GGA-PBE predicts that In2GaAlO6 (P-6m2) ((11-20) in-plane biaxial strain of +3%, no out-of-plane cell relaxation) has a calculated bandgap of 1.16 eV.
WC predicts that BAl2AsSb2 (Cm) has a calculated bandgap of 0.27 eV.
r²SCAN gives CaPbTi2O6 (P4/mmm) a calculated bandgap of 2.29 eV.
PBE+D3(BJ) gives PbZnSSe (P3m1) (+0.75% uniaxial strain along [1-100]) a calculated bandgap of 0.23 eV.
HSE predicts that hexagonal zinc telluride (P6_3mc) has a calculated bandgap of 1.77 eV. In the lab, ZnTe (P63mc) shows a band gap of 2.3 eV (nanostructure, micro-photoluminescence of single nanowires at room temperature).
HSE06@PBE predicts that Na3InF6 (sodium hexafluoroindate) (Fm-3m) (under 10 GPa pressure) has a calculated bandgap of 7.28 eV.
SCAN predicts that Hf3TiO8 (P2/m) ((100) plane strained biaxially by +0.5%) has a calculated bandgap of 2.74 eV.
GGA-PBE predicts that rock-salt potassium chloride (Fm-3m) has a calculated bandgap of 5.26 eV. In the lab, it shows a band gap of 8.5 eV (NaCl type).
r²SCAN predicts that BaSrTiSnO6 (F-43m) has a calculated bandgap of 3.73 eV.
LAK gives Fe2Pt3Ni3 (P4mm) a calculated bandgap of 0.00 eV.
GGA-PBEsol predicts that NaLaO2 (R-3m) has a calculated bandgap of 3.94 eV.
revPBE predicts that RuNiAl2 (P4/mmm) has a calculated bandgap of 0.00 eV.
PBE0 gives YInAlN3 (P3m1) a calculated bandgap of 3.42 eV.
HSEsol gives CaTiO3 (calcium titanium oxide) (P4mm) a calculated bandgap of 3.72 eV. Experimentally, CaTiO3 (orthorhombic, Pnma) has a band gap of 3.6 eV.
HSE gives rock-salt boron phosphide a calculated bandgap of 0.00 eV. In the lab, BP (F-43m) shows a band gap of 2.0 eV (298 K).
GLLB-SC predicts that Pb2O3 (lead sesquioxide) (Cmcm) has a calculated bandgap of 1.81 eV.
GW (G0W0@PBE) gives MgPbS2 (Pmmn) a calculated bandgap of 1.69 eV.
PBEsol0 predicts that LiCNS (P6_3mc) has a calculated bandgap of 6.34 eV.
GGA-PBEsol gives AlGaN2 (P3m1) a calculated bandgap of 2.84 eV.
GW (G0W0@PBE) predicts that Ge4OS3 (Pm) (uniaxial strain ε = -2.4% along [010]) has a calculated bandgap of 1.25 eV.
r²SCAN gives Ba2HfRuO6 (P4/mmm) ((001) plane strained biaxially by -1.6%) (remark: not the ground state) a calculated bandgap of 0.00 eV.
GW (G0W0@PBE) gives alpha-gallium(III) nitride a calculated bandgap of 3.12 eV. Experimentally, it has a band gap of 3.3 eV (wurtzite).
TPSS predicts that Nb2W3C2N3 (Pm) (+3% biaxial strain in the (010) plane) has a calculated bandgap of 0.00 eV.
BLYP predicts that Ag3BS3 (R-3c) (remark: doubtful: so small a gap may close between the k-points) has a calculated bandgap of 0.05 eV.